First-principles data

GaInS₂Te (space group Imm2, no. 44) by SevenNet-0 (machine-learned potential) => formation energy -0.55 eV per atom
CuO₂Sn (space group P4mm, no. 99), isolated sheet, 2L by DFT (LDA) (remark: doubtful) => density of states within about 0.2 eV of the Fermi energy 0.275 states/eV per atom
ordered Cd₀.₅Mg₀.₅S₀.₅Se₀.₅ (space group P3m1, no. 156) by DFT-PBEsol => calculated band gap 1.62 eV
GaInS₃(001) surface (space group C2/m, no. 12), 14.0 Å thick layer by DFT-HSE06 => E_vac − E_VBM 6.23 eV
ordered In₀.₂₅Al₀.₇₅P (space group I4̄2m, no. 121) by DFT-PBE => calculated band gap 1.72 eV
ordered Hf₀.₂Zr₀.₆Ti₀.₂N (space group R3m, no. 160), neutral N vacancy defect (Vac_N) (site 2 of 5), supercell size: 40 atoms, reference: pure elements by r²SCAN+SOC (remark: doubtful: it includes the strain energy of another functional's geometry) => energy of formation 3.29 eV
In₃Ru(001) surface (space group P4₂/mnm, no. 136), 10.9 Å thick layer by DFT-PBE (remark: doubtful: it includes the strain energy of another functional's geometry) => surface energy γ 1.30 J/m2
Cs2PdCl6 (space group Fm-3m) by HSE06@PBE => calculated band gap 2.69 eV
Cl₂N₂SbV (space group R3m, no. 160), isolated sheet, 2L by PBE+D3(BJ) => net spin moment 0.05 Bohr magnetons per atom
marcasite-type nickel diantimonide(001) surface, 7.8 Å thick layer by r²SCAN+rVV10 => E_vac − E_F 4.80 eV
iron monoboride(001) surface (space group Cmcm, no. 63), 4.4 Å thick layer by DFT-PBEsol => surface energy γ 3.48 J/m2
titanium orthosilicate (space group F4̄3m, no. 216), neutral Ti vacancy defect (Vac_Ti), supercell size: 24 atoms, reference: pure elements by SevenNet-l3i5 (machine-learned potential) => energy of formation 16.65 eV
germanium-I by DFT-PBE => mean atomic volume 24.0 Å3/atom [observed: volume = 22.63 Å³/atom (diffraction)]
tetragonal magnesium fluoride, Zn-on-Mg substitution (Zn_Mg), site fraction 1/8 by HSE06@PBE => calculated largest E_g near the Fermi energy 8.544 eV, calculated ε(lowest unoccupied) − ε(highest occupied) 8.544 eV [observed: undoped MgF2 (P42/mnm): band gap = 12.0 eV]
hexagonal zinc telluride(101̄0) surface (space group P6₃mc, no. 186), 7.4 Å thick layer by SevenNet-0+D3(BJ) (machine-learned potential) => surface energy γ 0.40 J/m2 [observed: ZnTe (F-43m): surface energy = 0.56 J/m² ((110) face, fracture energy, fracture experiments)]
Al₈LaY₃ (space group P4̄m2, no. 115) by DFT-PBE => formation energy -0.52 eV per atom
H₂O₆P₂Zr (space group P3̄m1, no. 164), isolated sheet, 2L by PBE+D3(BJ) => electron affinity (EA) 2.22 eV
Ag₂AuInO₂ (space group P2₁/m, no. 11) by DFT-PBE => ρ_calc 7.696 g/cm3, average nearest-neighbor distance 2.119 Å, length of lattice vector a 4.844 Å, length of lattice vector b 7.911 Å, lattice constant c 6.310 Å, β (conventional cell) 92.98 °
Cs4RhCuC4 (space group P-3m1), (11-20) surface, 8.4 Å film by DFT-PBEsol => average nearest-neighbor distance 2.128 Å, geometric slab thickness excluding atomic radii 6.998 Å, minimum atomic pair distance r_min 1.275 Å
ordered AlP₀.₇₅As₀.₂₅ (space group Pm, no. 6), neutral Al-on-P antisite defect (Al_P) (site 1 of 3), calculated in a cell of 32 atoms by WC => net magnetic moment of the simulation cell (spin only) 1.999 μ_B, max. atomic spin moment m_s 0.576 μ_B
AgAuNiPd (space group Cm, no. 8), Cu-on-Pd substitution (Cu_Pd), x_Cu = 25% by DFT (LDA) (remark: doubtful) => density of states within about 0.4 eV of the Fermi energy 0.864 states/eV per atom, spin polarisation of the electronic states near the Fermi level -11.05 %
ordered Sc₀.₇₅Al₀.₂₅N (space group Pmmm, no. 47), S-on-N substitution (S_N) (site 2 of 3), biaxially strained by +0.75% in the (100) plane ({110} in cubic notation), substituted fraction 1/16 by DFT-PBEsol => length of lattice vector a 3.140 Å, length of lattice vector b 4.450 Å, lattice constant c 6.210 Å, ⟨d⟩ from the doped site to its 6 NNs 2.364 Å, change in cell volume per atom 1.839 %
GeNiPdSi (space group Pm, no. 6), neutral Ge-on-Pd antisite defect (Ge_Pd) (site 1 of 2), supercell size: 32 atoms, reference: pure elements by PET-OMat-S (machine-learned potential) => energy of formation 2.41 eV
SC16 gallium(III) arsenide(110) surface, 4.9 Å thick layer by DFT-HSE06 (remark: doubtful: the cells may differ in a second way, such as a distortion that only some of them made, so their differences needn't come from the stated change) => calculated band gap 1.14 eV [observed: GaAs (phase not stated): band gap = 1.5 eV (single crystal, (110) face, n-type, tunneling gap at clean surface region, scanning tunneling spectroscopy)]
ordered InTe₀.₂₅Se₀.₂₅S₀.₅ (space group Cm, no. 8), isolated sheet, 2L by r²SCAN+D4 (remark: doubtful) => E_vac − E_VBM 5.66 eV
Co₂Fe(112̄0) surface (space group P6̄m2, no. 187), 7.3 Å thick layer by rev-vdW-DF2 => net spin moment 2.03 Bohr magnetons per atom
willemite-II Si3N4 (space group I-43d), neutral Si vacancy, 28-atom cell, Si-rich by DFT-r2SCAN (remark: doubtful: it includes the strain energy of another functional's geometry) => energy of formation 10.42 eV
MoTaW(110) surface (space group Fmm2, no. 42), 3.9 Å thick layer by DFT-PBE => density of states within about 0.2 eV of the Fermi energy 1.202 states/eV per atom
TiWAl6 (space group P4/mmm) by DFT-PBEsol => density of states within about 0.4 eV of the Fermi energy 0.366 states/eV per atom
K2PtC2 (space group P-3m1), B substituting for C, 8.33% B by DFT-r2SCAN (remark: doubtful) => net magnetic moment of the simulation cell (spin only) 0.999 μ_B, max. atomic spin moment m_s 0.276 μ_B
Ga2GeSiO7 (space group Cm) by DFT-PBEsol => highest phonon frequency at q = 0 for the cell used in the calculation 1102 1/cm
wurtzite gallium antimonide(101̄0) surface, 7.5 Å thick layer by DFT-HSE06 => E_vac − E_VBM 4.93 eV [observed: GaSb (F-43m): ionisation energy = 4.76 eV]